| Formula | Space group | System | Theory | Calculated bandgap [eV] | observed |
|---|---|---|---|---|---|
| trigonal HfNb3Ga2N2 | No. 156 | - | GGA-PBEsol | 0.00 | - |
| tetragonal BVO4 | No. 141 | - | HSE | 2.38 | - |
| chalcopyrite magnesium silicon arsenide | - | -3% biaxial strain in the (110) plane | WC | 0.86 | unstrained MgSiAs2 (I-42d): optical gap = 1.83 eV (at an unstated temperature) |
| Mg2TeSe | P4/mmm | - | HSE | 1.41 | - |